DFT results

[hybrid DFT (HSE06)] Na2CaP2O7 (P-1): calculated band gap = 6.92 eV
[hybrid DFT (HSE06)] Pr2CuO4 (Cmce) (remark: 4f levels left out): calculated band gap = 3.34 eV
[r²SCAN+U] BaMnO2Br (Cmcm): calculated band gap = 3.37 eV
[hybrid DFT (HSE06)] NaU2O2Br6 (Immm): calculated band gap = 1.41 eV
[hybrid DFT (HSE06)] KAg2Cl3 (Cmcm): calculated band gap = 3.32 eV
[hybrid DFT (HSE06)] FeSb2Se4 (C2/m): calculated band gap = 1.39 eV
[hybrid DFT (HSE06)] Sn3WO6 (C2/c): calculated band gap = 2.66 eV
[hybrid DFT (HSE06)] HgP2 (P-3m1): calculated band gap = 0.14 eV
[hybrid DFT (HSE06)] Rb4CeO4 (P-1): calculated band gap = 3.36 eV
[hybrid DFT (HSE06)] CuNi2Te3 (P2_1/m): calculated band gap = 0.00 eV
[hybrid DFT (HSE06)] CsAgSnCl6 (P312): calculated band gap = 3.30 eV
[hybrid DFT (HSE06)] LaInSb2 (P4/mmm): calculated band gap = 0.00 eV
[hybrid DFT (HSE06)] La5AgTe8 (I-4): calculated band gap = 1.59 eV
[DFT (r2SCAN)] EuAg2Zn3 (P6/mmm): calculated band gap = 0.00 eV
[hybrid DFT (HSE06)] CdTe (Pbca): calculated band gap = 1.67 eV [experimental value: CdTe (F-43m): band gap = 1.5 eV (single crystal, 300 K, photoacoustic absorption edge)]
[hybrid DFT (HSE06)] BaSn2F11 (Cmmm): calculated band gap = 4.41 eV
[GW (G0W0@r²SCAN)] ordered Mg0.75Zn0.25O (Pmmm): calculated band gap = 5.87 eV
[r²SCAN+rVV10] CuH3IO6·H2O (P212121): calculated band gap = 1.34 eV
[hybrid DFT (HSE06)] ThH2Po (Pmmn): calculated band gap = 0.85 eV
[hybrid DFT (HSE06)] AlCl3·6H2O (R-3c): calculated band gap = 6.66 eV
[hybrid DFT (HSE06)] Ag2ZnSn (P4/mmm): calculated band gap = 0.00 eV
[hybrid DFT (HSE06)] C14H11ClN2O (P-1): calculated band gap = 4.02 eV
[hybrid DFT (HSE06)] TbPtP (P-6m2) (remark: 4f levels left out): calculated band gap = 0.00 eV
[hybrid DFT (HSE06)] Sr2CuF8 (P-1): calculated band gap = 2.92 eV
[DFT (r2SCAN)] Ta2Ga2Al (C2/c): calculated band gap = 0.00 eV
[hybrid DFT (HSE06)] AgInGa4Te8 (C2): calculated band gap = 0.94 eV
[hybrid DFT (HSE06)] Rb3USn2S6 (C2/m): calculated band gap = 1.69 eV
[DFT (r2SCAN)] Ti3Co2Ir (P4/mmm): calculated band gap = 0.00 eV
[DFT (r2SCAN)] La12MgFe6 (Im-3): calculated band gap = 0.00 eV
[hybrid DFT (HSE06)] La2CdO2Se2 (P4_2/nmc): calculated band gap = 3.03 eV [experimental value: band gap = 3.3 eV (tetragonal, approximate)]
[hybrid DFT (HSE06)] La5SbTe4 (I4/mmm): calculated band gap = 0.00 eV
[hybrid DFT (HSE06)] ordered PdSn0.5Ge0.5 (Pmc2_1): calculated band gap = 0.00 eV